Computed values

PBEsol predicts that ordered PbGe0.75Sn0.25 (Cmm2, #35) ((100) in-plane biaxial strain of +3%) (remark: doubtful) has a strain-induced change in total energy of 7.628 meV atom⁻¹.
SevenNet-0 (machine-learned potential) gives Ca4PbO5 (I4) a GH of 49.12 GPa, an isotropic Young's modulus in the Voigt–Reuss–Hill (VRH) scheme of 124.1 GPa, an elastic constant C11 of 157.6 GPa, an elastic constant C12 of 61.75 GPa, an elastic constant C13 of 56.17 GPa and an elastic constant C33 of 128.9 GPa.
PBEsol predicts that InGaCdO4 (R3m) (remark: without LO-TO splitting) has a maximum zone-center phonon frequency (no LO-TO splitting) of 602 cm^-1.
PBEsol predicts that Mo7Co6 (R-3m, #166) (uniaxial strain ∥ [1-100]: +1.5%) has a cell volume per atom of 13 Å^3/atom.
v2-sregTM gives Zr8V (I4/mmm, #139) ((001) in-plane biaxial strain of +3%) a DOS within ~0.2 eV of EF of 1.552 states/eV per atom.
r2SCAN predicts that α-Ga2O3 ((10-10) in-plane biaxial strain of +1.2%) has an effective mass of electrons of 0.24 mₑ. In experiments on Ga2O3 (alpha (corundum, rhombohedral), R-3c), the electron mass is 0.297 m_e (film, in the basal plane, infrared ellipsometry).
r2SCAN predicts that Ba2RhPdSn4 (Amm2, #38) ((100) in-plane biaxial strain of -3%) has a lattice constant a of 8.016 Å, a b-axis lattice constant of 4.277 Å, a length of lattice vector c of 12.39 Å, a density of 7.495 g/cm³, a mean nearest-neighbour distance of 2.913 Å and a minimum first-shell coordination distance d_min of Pd of 2.772 Å.
rev-vdW-DF2 gives SnPSe (Pnna) (-1% biaxial strain in the (001) plane) a strain-induced change in total energy of 1.193 meV atom⁻¹ and an average in-plane stress (tensile positive) of -0.690 GPa.
r²SCAN+D3(BJ) gives AuCl3 (P21/c, #14) (uniaxial strain ∥ [100]: -1.5%) (remark: doubtful: the cells may differ in a second way, such as a distortion that only some of them made, so their differences needn't come from the stated change) a strain-induced change in total energy of 0.351 meV atom⁻¹.
OFR2 gives V2WMoS8 (Imm2) a magnetic moment of 0.2 μB/atom.
evGW0@r²SCAN predicts that Cs2SrSnGeS4 (Cm, #8) has a calculated Eg of 2.0 eV.
HSE06 predicts that BaTaO3 (Pm-3m) has a cell volume per atom of 14 Å^3/atom.
PBEsol predicts that Cd3S2Se (P-4m2) has a ΔHf of -0.6 eV atom⁻¹.
SevenNet-0 (machine-learned potential) predicts that Ba2HfOS3 (Immm) (-0.5% biaxial strain in the (001) plane) has a strain-induced change in total energy of 0.692 meV atom⁻¹ and an average in-plane stress (tensile positive) of -0.916 GPa.
MACE-MPA-0 (machine-learned potential) gives TaMn4Au (F-43m, #216) a bulk modulus K of 178 GPa.
PBEsol gives Ti2Nb4Mo8AlAg (C2/m, #12) (uniaxial strain ∥ [100]: +1.6%) a cell volume per atom of 16 Å^3/atom.